Computed values

Task: estimate the DFT (PBEsol) result for a Sc_Ti center in TiNiSi₂ (P4/mmm, No. 123) (1 in 8).
Answer: length of lattice vector a 3.774 Å, c lattice constant 3.533 Å, average distance from the dopant site to its 12 nearest neighbors 2.652 Å and relative variation of the volume per atom 1.214 %

Q: What does PBE+D3(BJ) give for InGa3Te4 (P3m1)?
A: The length of lattice vector a is 4.133 Å and the c lattice constant is 16.78 Å.

Task: estimate the DFT (PBEsol) result for a Ni_Pt center in Pt₂Si (I4/mmm, No. 139) (1 in 16).
Answer: length of lattice vector a 3.917 Å, c lattice constant 5.912 Å, average distance from the dopant site to its 10 nearest neighbors 2.645 Å and relative variation of the volume per atom -1.162 %

Task: estimate the DFT (PBE) result for ZnAl2 (P-3m1) (under -3% of biaxial strain in the (0001) plane ({111} on the underlying cubic axes)).
Answer: length of lattice vector a 2.741 Å and c lattice constant 7.172 Å

Q: What does r2SCAN meta-GGA give for N substituting for O (4-fold site) in Na2Cu2TeO6 (C2/m) (1 in 24)?
A: The length of lattice vector a is 5.785 Å, the lattice parameter b is 8.644 Å, the c lattice constant is 5.959 Å, the average distance from the dopant site to its 2 nearest neighbors is 1.928 Å and the relative variation of the volume per atom is 0.366 %.

Q: What does DFT (PBE) give for a Mn_Ru center (next to 1 Ge, 6 Ru and 6 Si) in Ru₄GeSi₃ (R3, No. 146) (1 in 16)?
A: The length of lattice vector a is 6.705 Å, the c lattice constant is 8.326 Å, the average distance from the dopant site to its 13 nearest neighbors is 2.696 Å and the relative variation of the volume per atom is -0.695 %.

Task: estimate the DFT (PBEsol) result for a (100) film of TaGa₂Al (about 8 Å thick).
Answer: length of lattice vector a 3.797 Å, lattice parameter b 8.640 Å, nearest-neighbor distance averaged over all atoms 2.672 Å and geometric thickness (center to center of the outermost atoms) 5.963 Å

Task: estimate the DFT (PBEsol) result for a Sn_Ti center in Hf₂TiCN₂ (I4mm, No. 107) (1 in 5).
Answer: length of lattice vector a 3.180 Å, c lattice constant 13.39 Å, average distance from the dopant site to its 6 nearest neighbors 2.254 Å and relative variation of the volume per atom 1.897 %

Task: estimate the DFT (PBEsol) result for a Ta_Mo center in MnB₂MoO₆ (R-3, No. 148) (1 in 4).
Answer: length of lattice vector a 4.739 Å, c lattice constant 15.03 Å, average distance from the dopant site to its 6 nearest neighbors 1.995 Å and relative variation of the volume per atom 1.192 %

As measured, LiF (Fm-3m) has a = 4.017 Å (cubic, 298 K) and a density of 2.63 g/cm³ (theoretical density).
Task: estimate the r2SCAN meta-GGA result for LiF.
Answer: length of lattice vector a 3.990 Å, density ρ 2.712 g cm⁻³, nearest-neighbor distance averaged over all atoms 1.995 Å and separation of the closest pair of atoms 1.995 Å

Q: What does DFT (PBEsol) give for Si₅CGe₄ (R3m, No. 160)?
A: The length of lattice vector a is 3.764 Å, the c lattice constant is 46.56 Å, the density ρ is 3.862 g cm⁻³, the nearest-neighbor distance averaged over all atoms is 2.263 Å and the separation of the closest pair of atoms is 2.011 Å.

Task: estimate the DFT (PBE) result for Sn₂Sb₂Se₅ (Cm, No. 8).
Answer: length of lattice vector a 13.29 Å, lattice parameter b 5.900 Å, c lattice constant 9.426 Å, density ρ 5.519 g cm⁻³, nearest-neighbor distance averaged over all atoms 2.760 Å and lattice parameter β (conventional cell) 134.5 °

Q: What does PBE+D3(BJ) give for a Bi_W center in WMoO₄ (P-6m2, No. 187) (1 in 4)?
A: The length of lattice vector a is 2.909 Å, the c lattice constant is 9.889 Å, the average distance from the dopant site to its 6 nearest neighbors is 2.291 Å and the relative variation of the volume per atom is 4.974 %.

Q: What does DFT (PBEsol) give for a Se_Cl center in KCl (1 in 16)?
A: The length of lattice vector a is 6.253 Å, the average distance from the dopant site to its 6 nearest neighbors is 3.214 Å and the relative variation of the volume per atom is 1.437 %.

Q: What does DFT (PBEsol) give for ScInN₂ (P4/mmm, No. 123)?
A: The length of lattice vector a is 3.217 Å, the c lattice constant is 4.602 Å, the density ρ is 6.548 g cm⁻³, the nearest-neighbor distance averaged over all atoms is 2.275 Å and the separation of the closest pair of atoms is 2.275 Å.

Task: estimate the DFT (PBE) result for a Ge_Al center in wurtzite AlSb (5.56% Ge).
Answer: length of lattice vector a 4.405 Å, c lattice constant 7.230 Å, average distance from the dopant site to its 4 nearest neighbors 2.759 Å and relative variation of the volume per atom 0.427 %

Task: estimate the DFT (PBEsol) result for Sc₃AlN₄ (C2/m, No. 12).
Answer: length of lattice vector a 10.25 Å, lattice parameter b 3.096 Å, c lattice constant 5.381 Å, density ρ 4.297 g cm⁻³, nearest-neighbor distance averaged over all atoms 2.158 Å and lattice parameter β (conventional cell) 99.55 °

Q: What does DFT (PBEsol) give for a Mn_Zn center in Zn₂SSe (P-4m2, No. 115) (6.25% Mn)?
A: The length of lattice vector a is 3.889 Å, the c lattice constant is 5.500 Å, the average distance from the dopant site to its 4 nearest neighbors is 2.419 Å and the relative variation of the volume per atom is 0.438 %.

Q: What does DFT (PBEsol) give for MgZnSnSe₄ (Aem2, No. 39)?
A: The length of lattice vector a is 8.162 Å, the lattice parameter b is 8.108 Å, the c lattice constant is 11.17 Å, the density ρ is 4.711 g cm⁻³, the nearest-neighbor distance averaged over all atoms is 2.496 Å and the average bond length from Mg to its 4 closest atoms is 2.574 Å.

Q: What does DFT (PBEsol) give for MnFe₂Al (I4/mmm, No. 139)?
A: The length of lattice vector a is 3.959 Å and the c lattice constant is 5.589 Å.

Q: What does DFT (PBEsol) give for a Ti_Y center in YRu₃B₂ (P6/mmm, No. 191) (1 in 6)?
A: The length of lattice vector a is 5.436 Å, the c lattice constant is 2.978 Å, the average distance from the dopant site to its 20 nearest neighbors is 3.129 Å and the relative variation of the volume per atom is -0.635 %.

Task: estimate the DFT (PBE) result for a Hf_Ti center (10-fold site) in ZrTiGe₂Si₂ (P2, No. 3) (16.7% Hf).
Answer: length of lattice vector a 5.082 Å, lattice parameter b 8.713 Å, c lattice constant 5.148 Å, average distance from the dopant site to its 10 nearest neighbors 2.852 Å and relative variation of the volume per atom 0.959 %

Experimentally, TiO2 (Pbcn) has a = 4.531, b = 5.501, c = 4.906 Å (powder, on the paper's own axes) and a density of 4.37 g/cm³ (srilankite).
Q: What does DFT-LDA give for TiO₂-II (Pbcn, No. 60)?
A: The length of lattice vector a is 4.505 Å, the lattice parameter b is 5.446 Å, the c lattice constant is 4.853 Å, the density ρ is 4.455 g cm⁻³, the nearest-neighbor distance averaged over all atoms is 1.863 Å and the separation of the closest pair of atoms is 1.863 Å.

Q: What does DFT (PBE) give for SiGe₃O₈ (Immm, No. 71)?
A: The length of lattice vector a is 5.710 Å, the lattice parameter b is 6.244 Å and the c lattice constant is 6.267 Å.